Computed values

Q: What does HSE06 hybrid DFT give for a Te atom occupying a S lattice site (site 1 of 3) in wurtz-stannite Ag$_{2}$CdSiS$_{4}$ (6.25% Te)?
A: The theoretical largest spacing between adjacent energy levels near the Fermi level is 1.812 eV and the theoretical E$_{LUMO}$ − E$_{HOMO}$ is 1.812 eV.
When undoped Ag2CdSiS4 (Pmn21) is measured, the band gap is 2.56 eV (powder, diffuse reflectance).

Task: estimate the HSE06 hybrid DFT result for C substituting for N in K2NiPbN6O12 (space group Fm-3) (1 in 12).
Answer: theoretical largest spacing between adjacent energy levels near the Fermi level 2.832 eV, theoretical E$_{LUMO}$ − E$_{HOMO}$ 2.832 eV, net spin magnetisation per cell 3 Bohr magnetons and maximum site-projected spin moment 1.645 Bohr magnetons

Task: estimate the HSE06 hybrid DFT result for Ga$_{4}$P$_{3}$As (space group P222$_{1}$).
Answer: theoretical largest spacing between adjacent energy levels near the Fermi level 2.097 eV and theoretical E$_{LUMO}$ − E$_{HOMO}$ 2.097 eV
In the lab, GaP0.75As0.25 (alloy, F-43m) shows a band gap of 2.12 eV (300 K, indirect, single-crystal epitaxial film, optical measurement).

Q: What does HSE06 hybrid DFT give for neutral antisite Nb on the Ga sublattice in Ba$_{2}$GaNbO$_{6}$ (space group P4/mmm) (40-atom cell)?
A: The theoretical largest spacing between adjacent energy levels near the Fermi level is 2.363 eV and the theoretical E$_{LUMO}$ − E$_{HOMO}$ is 0.000 eV.

Task: estimate the DFT (PBEsol) result for a Te atom occupying a S lattice site (site 1 of 3) in Zn$_{2}$SSe (space group Cm) (1 in 9).
Answer: theoretical largest spacing between adjacent energy levels near the Fermi level 1.408 eV and theoretical E$_{LUMO}$ − E$_{HOMO}$ 1.408 eV

Q: What does HSE06 hybrid DFT give for a Cl atom occupying a C lattice site (site 2 of 5) in carborundum (space group P3m1) (1 in 20) (remark: doubtful: the cell, or its vacuum, may be too small for this result)?
A: The theoretical largest spacing between adjacent energy levels near the Fermi level is 1.791 eV and the theoretical E$_{LUMO}$ − E$_{HOMO}$ is 0.000 eV.
In the lab, undoped SiC (4H, P63mc) shows a band gap of 3.2 eV (298 K).

Q: What does r2SCAN meta-GGA give for Cu2ZnGeTe4 (space group I-4)?
A: The theoretical largest spacing between adjacent energy levels near the Fermi level is 0.324 eV and the theoretical E$_{LUMO}$ − E$_{HOMO}$ is 0.041 eV.

Task: estimate the HSE06 hybrid DFT result for a Te atom occupying a Ta lattice site in ferroelectric lithium metatantalate (space group R3c) (12.5% Te) (remark: doubtful: the run may have ended in a false, metastable or unconverged electronic or spin state).
Answer: theoretical largest spacing between adjacent energy levels near the Fermi level 2.848 eV, theoretical E$_{LUMO}$ − E$_{HOMO}$ 0.000 eV, net spin magnetisation per cell 0.000 Bohr magnetons and maximum site-projected spin moment 0.000 Bohr magnetons
When undoped LiTaO3 (R3c) is measured, the band gap is 4.7 eV.

Task: estimate the HSE06 hybrid DFT result for a Se atom occupying a Te lattice site in a sheet of Li$_{2}$TeI$_{6}$ (1 in 7).
Answer: theoretical largest spacing between adjacent energy levels near the Fermi level 2.577 eV and theoretical E$_{LUMO}$ − E$_{HOMO}$ 2.577 eV

Task: estimate the r2SCAN meta-GGA result for a neutral Na vacancy in NaAcTe$_{2}$ (space group R-3m) (28-atom cell).
Answer: theoretical largest spacing between adjacent energy levels near the Fermi level 2.081 eV and theoretical E$_{LUMO}$ − E$_{HOMO}$ 0.000 eV

Q: What does mTASK give for a Ta atom occupying a Sc lattice site (site 2 of 2) in Y$_{3}$ScO$_{6}$ (space group R-3) (1 in 4)?
A: The theoretical largest spacing between adjacent energy levels near the Fermi level is 4.450 eV and the theoretical E$_{LUMO}$ − E$_{HOMO}$ is 0.000 eV.

Q: What does DFT (PBEsol) give for a neutral Se vacancy (site 1 of 4) in CdZnSSe (space group P3m1) (48-atom cell)?
A: The theoretical largest spacing between adjacent energy levels near the Fermi level is 0.832 eV and the theoretical E$_{LUMO}$ − E$_{HOMO}$ is 0.832 eV.
As measured, Cd0.5Zn0.5S0.5Se0.5 (wurtzite, P63mc) has a band gap of 2.43 eV (film, 300 K, optical transmission).